First-principles data

Calculations on double perovskite Sr2YOsO6 (transition: Néel) with r²SCAN fit to orders yield a Weiss constant from a fit to ordered spin states of -291 K. Calculations on the cesium nickel hydride CsNiH2 (space group Cmcm) with r2SCAN yield an atomic volume of 19.3 Å^3/atom. Calculations on the rubidium palladium bromide RbPd2Br5 (space group C2/c) with HSE06 yield a calculated band gap of 1.61 eV. With r²SCAN+rVV10, we obtain for KSi2O4I (space group P21/m) a magnetic moment of 0.00 μB/atom. Calculations on SnSeO4 (space group C2/m) with the learned potential PET-MAD, at its own relaxed structure and not DFT's yield a volume after relaxation with a machine learning potential of 13.55 Å^3/atom, a formation energy from a machine learning potential at its own optimized geometries of -1.187 eV/atom and an energy relative to competing phases from a machine-learning potential at its own optimized geometries of 123 meV per atom. With r2SCAN, we obtain for the scandium iron rhodium germanide ScFeRhGe (space group F-43m) a largest local moment of 2.39 μ_B, a magnetization of 0.00 T, a magnitude of the spin polarisation of the Fermi-level density of states of 0.0 % and a lowest energy among non-FM spin configurations, referenced to FM of -57 meV per magnetic atom. Calculations on the cesium cobalt iron oxide Cs3CoFeO5 (space group Pc) with r²SCAN+rVV10 yield a magnetic moment of 0.00 μB/atom. With r2SCAN, we obtain for SrCd2As2 (space group P-3m1) an atomic volume of 25.9 Å^3/atom. With PBE, we obtain for the Y-Pt-Al compound Y3Pt4Al4 (space group Immm) a bulk modulus B0 of 117 GPa. Experiment gives Na4SiO4 (P-1) a volume of 12.71 Å³/atom (diffraction) and a formation enthalpy of -507.25 kcal/mol, or -2.4441 eV/atom (298 K). With a learned potential, on a structure that the potential relaxed and DFT didn't, we obtain for tetrasodium orthosilicate (Na4SiO4) (space group I-42m) a volume of the MLFF-optimized structure without DFT optimization of 16.43 Å^3/atom, an energy of formation ΔEf from a machine-learned interatomic potential at the geometry optimized with that potential rather than DFT of -2.258 eV/atom and an energy relative to competing phases from a machine-learning potential, on a geometry optimized with the potential but not with DFT of 122 meV per atom. With r2SCAN, we obtain for NaMnTiF6 (space group P321) a calculated band gap of 0.88 eV. Experiment gives CuSe2 (Pnnm) a volume of 19.43 Å³/atom (diffraction). With r2SCAN, we obtain for copper diselenide (CuSe2) (space group Pa-3) an atomic volume of 19.2 Å^3/atom.